Computed values

GGA-PBEsol gives cubic CrFeMn2 in Fm-3m, cubic (remark: doubtful) a density of states N(E) averaged over approximately E_F ± 0.2 eV of 1.070 states/eV per atom, an average Fermi velocity of 2.414 10⁵ m/s, a spin polarization around the Fermi energy of 41.60 % and a maximum spin magnetic moment on a single atom of 1.940 μB. HSE gives orthorhombic BrCl2Li2Rb in Immm, orthorhombic (-0.8% [010] uniaxial strain) (remark: doubtful) a hole conductivity effective mass (directional harmonic mean) of 1.505 mₑ. HSE06+D3(BJ) gives C4H8N12Se6 in P21/c a calculated bandgap of 0.24 eV. GGA-PBEsol predicts that tetragonal B2V3 in P4/mbm, tetragonal ((001) in-plane biaxial strain of -1.6%) has a calculated bandgap of 0.00 eV. When unstrained B2V3 (P4/mbm) is measured, the band gap is 0 eV (metallic, no gap). GGA-PBEsol gives tetragonal AgGaTe2 in I-42d, tetragonal ((001) in-plane biaxial strain of +1%) an atomic volume of 29.9 A^3/atom. As measured, unstrained AgGaTe2 (I-42d) has a volume of 29.51 Å³/atom (diffraction). GGA-PBEsol gives tetragonal CGa2S in I-42d, tetragonal (at the lattice parameters of Al2CS) a calculated E_g (direct) of 1.548 eV. GFN1-xTB (tight binding) gives monoclinic C3N2Ti6 in C2/m, monoclinic a bulk modulus B_0 of 236 GPa. GGA-PBEsol gives orthorhombic CoCu5Pd3 in Imm2, orthorhombic an atomic volume of 12.5 A^3/atom. LDA predicts that monoclinic AsLa2Se in C2/c, monoclinic has a density of states N(E) averaged over approximately E_F ± 0.4 eV of 0.447 states/eV per atom. rVV10 predicts that C7H7NO2Te4 in P21/c (remark: without LO-TO splitting) has a highest phonon wavenumber at q = 0 (without LO–TO splitting) of 3358 cm^-1. GGA-PBEsol predicts that tetragonal FeNiPt2 in I4/mmm, tetragonal (remark: doubtful) has a MCA energy (positive for easy-axis anisotropy) of 0.731 meV/atom, a magnetocrystalline anisotropy energy density (positive for an easy axis) of 8.920 MJ/m³ and an element-resolved orbital moment for the most magnetic element of 0.085 μB. HSE predicts that Pb2Mg2SSe3 in P4mm has an atomic volume of 24.7 A^3/atom. HSE predicts that L10 FeNi has a density of states N(E) averaged over approximately E_F ± 0.2 eV of 0.370 states/eV per atom, a spin polarization around the Fermi energy of -48.31 % and a maximum spin magnetic moment on a single atom of 3.037 μB. In experiments on FeNi (alloy, Fm-3m), the ordered moment is 2.6 μB (for Fe, neutron diffuse scattering). EAM (force field) predicts that orthorhombic Al5CoPtTa in Pmm2, orthorhombic (remark: doubtful: it relaxed to a cell whose proportions differ from the given one's by over 8%; without LO-TO splitting) has a highest phonon wavenumber at q = 0 (without LO–TO splitting) of 304 cm^-1. SCAN+rVV10 predicts that Ni2Si in Pnma (-1% uniaxial strain along [010]) has a density of states N(E) averaged over approximately E_F ± 0.4 eV of 0.385 states/eV per atom. GLLB-SC gives hexagonal MgMoN2 in P6_3/mmc, hexagonal a calculated E_g (direct) of 2.053 eV.